Simulation summary

1. monoclinic Y5ScN6 (space group C2/m): DFT (r2SCAN) G 131 GPa, E 315 GPa
2. monoclinic MgPt2Si2(10-1) surface (space group P2_1/m): DFT (r2SCAN) surface energy σ 1.05 J m⁻²
3. monoclinic CdAl4As4S (space group Cm): r2SCAN+rVV10 E_f -0.66 eV per atom
4. hexagonal Ti5Ga4 (space group P6_3/mcm): DFT (r2SCAN) (remark: the magnetic order is undecided) maximum atomic magnetic moment μ_max 0.65 μ_B, magnetization 0.20 T, abs(P(EF)) 0.00 %, ferromagnetic stabilization energy relative to the lowest competing magnetic order 1 meV per magnetic atom
5. cubic MnF2 (space group Fm-3m): r2SCAN+U maximum atomic magnetic moment μ_max 4.40 μ_B, magnetization 0.00 T, ferromagnetic stabilization energy relative to the lowest competing magnetic order -7 meV per magnetic atom; vs experimental value: MnF2 (rutile, P42/mnm): ordered moment = 5 μB (for Mn)
6. orthorhombic Sc3GeS2 (space group Immm): DFT (r2SCAN) net magnetic moment μ 0.00 μB per atom
7. cubic Cu3Ni4ScO12(211) surface (space group Im-3): DFT (r2SCAN) surface energy σ 1.36 J m⁻²
8. AgMnAs2O7 (space group C2): r2SCAN+U (remark: the magnetic order is undecided) maximum atomic magnetic moment μ_max 3.48 μ_B, magnetization 0.00 T, ferromagnetic stabilization energy relative to the lowest competing magnetic order -1 meV per magnetic atom
9. NaOCN (space group R3m): DFT (r2SCAN) cell volume per atom 13.9 A^3/atom; vs experimental value: volume = 13.93 Å³/atom (diffraction)
10. LiVSi2O6 clinopyroxene (space group C2/c): r2SCAN+U+rVV10 G 73 GPa, E 186 GPa
11. hexagonal Au2ZnGa2(10-11) surface (space group P6_3/mmc): DFT (r2SCAN) work function φ 4.39 eV
12. orthorhombic AsTe5 (space group Cmmm): r2SCAN+rVV10 E_f 0.08 eV per atom